{"compound": "F6 Lu1 Tl1", "space_group": "P-6, No. 174", "method": "r2SCAN", "optical dielectric constant calculated with r2SCAN": 2.81}
{"compound": "Cr1 K2 S2", "space_group": "Immm, No. 71", "method": "r2SCAN", "net magnetization [μB per atom]": 0.00}
{"compound": "Ta6CN2", "space_group": "P312", "method": "r2SCAN", "crystal density [g/cm^3]": 15.48, "cohesive energy of the solid [eV atom⁻¹]": 8.14, "density of states at the Fermi level [per eV per atom]": 0.284}
{"compound": "Fe2 Li2 O1 Se3", "space_group": "Pc, No. 7", "method": "r2SCAN", "net magnetization [μB per atom]": 0.00}
{"compound": "Ba2CdAs2", "space_group": "Cmc21", "method": "r2SCAN+rVV10", "volume [Å³ per atom]": 32.2, "lab value": "volume 32.18 Å³/atom (150 K, diffraction)"}
{"compound": "MnCu", "space_group": "P4/nmm", "method": "r2SCAN+rVV10", "crystal density [g/cm^3]": 7.73, "cohesive energy of the solid [eV atom⁻¹]": 3.86, "density of states at the Fermi level [per eV per atom]": 0.34}
{"compound": "MnBe", "space_group": "P63/mmc", "method": "r2SCAN", "net magnetization [μB per atom]": 0.48}
{"compound": "B1 Co2 Ni2", "space_group": "Ibam, No. 72", "method": "r2SCAN", "volume [Å³ per atom]": 9.6}
{"compound": "Co1 F4 Li1", "space_group": "Cc, No. 9", "method": "r2SCAN+U", "largest local moment [μ_B]": 3.08, "net magnetization [T]": 0.00, "FM stabilisation energy against the most favourable competing order [meV per magnetic atom]": -34.5, "lab value": "Co1 F4 Li1 (P21/c): ordered moment 3.62 μB (for Co, 2 K, neutron powder diffraction)"}
{"compound": "elemental tin", "space_group": "C2/m, No. 12", "method": "r2SCAN", "volume [Å³ per atom]": 36.8, "lab value": "Sn (I41/amd): volume 27.05 Å³/atom (diffraction)"}
{"compound": "MnO", "space_group": "P63/mmc", "system": "transition: Néel", "method": "r2SCAN+U fit to orders, Monte Carlo", "Néel temperature from energy mapping [K]": 149, "lab value": "MnO (rock-salt, Fm-3m): Néel temperature 122 K"}
{"compound": "As2 Cr1 Cs2", "space_group": "Ibam, No. 72", "method": "r2SCAN+rVV10", "crystal density [g/cm^3]": 4.40, "cohesive energy of the solid [eV atom⁻¹]": 2.78, "density of states at the Fermi level [per eV per atom]": 0.678}
{"compound": "S1 Se1 Th1", "space_group": "P2₁/c, No. 14", "method": "r2SCAN+rVV10", "incompressibility [GPa]": 53}
{"compound": "C2 Cd2 Cu1 K2 O8", "space_group": "Cmce, No. 64", "method": "r2SCAN linear response, Monte Carlo", "AFM transition temperature T_N from linear-response J_ij [K]": 232}
{"compound": "Be2 Co1 O3", "space_group": "Cc, No. 9", "method": "r2SCAN", "crystal density [g/cm^3]": 4.22, "cohesive energy of the solid [eV atom⁻¹]": 5.75}
{"compound": "Al2 F7 Na1", "space_group": "Pmmn, No. 59", "method": "r2SCAN+rVV10", "crystal density [g/cm^3]": 2.98, "cohesive energy of the solid [eV atom⁻¹]": 5.15}
{"compound": "BaVF6", "space_group": "P-1", "method": "r2SCAN+U", "remark": "the magnetic order is undecided", "largest local moment [μ_B]": 0.77, "net magnetization [T]": 0.10, "FM stabilisation energy against the most favourable competing order [meV per magnetic atom]": 0.0}
{"compound": "P4O8", "space_group": "C2/c", "method": "rev-vdW-DF2", "net magnetization [μB per atom]": 0.00}
{"compound": "rhombohedral dibismuth triselenide", "space_group": "R-3m, No. 166", "method": "r2SCAN+rVV10", "G-modulus [GPa]": 20, "Young's modulus [GPa]": 51, "lab value": "Bi2Se3 (R-3m): Young's modulus 110.2 GPa (Se-deficient, Bi-rich, c-axis-oriented film on InP(111), nanoindentation)"}
{"compound": "Cu1 Ga1 Mn1 Ni3", "space_group": "C2, No. 5", "method": "r2SCAN", "crystal density [g/cm^3]": 8.64, "energy above the lowest-energy combination of other phases [meV/atom]": 115, "cohesive energy of the solid [eV atom⁻¹]": 4.15, "density of states at the Fermi level [per eV per atom]": 0.66}
{"compound": "B-type diterbium trioxide", "system": "gap: HSE06, wavelength: 589, thickness: 500", "method": "PBE with independent particles and HSE06's gap, at long wavelengths", "static refractive index in the independent-particle approximation": 2.01, "IPA birefringence Δn(0) in the static limit": 0.040, "lab value": "Tb2O3 (Ia-3): refractive index 1.94 (ceramic)"}
{"compound": "B2 Co3 La1", "space_group": "Cmcm, No. 63", "method": "r2SCAN", "net magnetization [μB per atom]": 0.38}
{"compound": "MnCo3", "space_group": "P63/mmc", "method": "r2SCAN", "net magnetization [μB per atom]": 2.19, "lab value": "Co0.75Mn0.25 (alloy, Fm-3m): saturation moment per atom 0.5 μB (magnetisation)"}
{"compound": "K1 N1 Zn1", "space_group": "P-6m2, No. 187", "method": "r2SCAN", "crystal density [g/cm^3]": 3.99, "energy above the lowest-energy combination of other phases [meV/atom]": 113, "cohesive energy of the solid [eV atom⁻¹]": 2.40}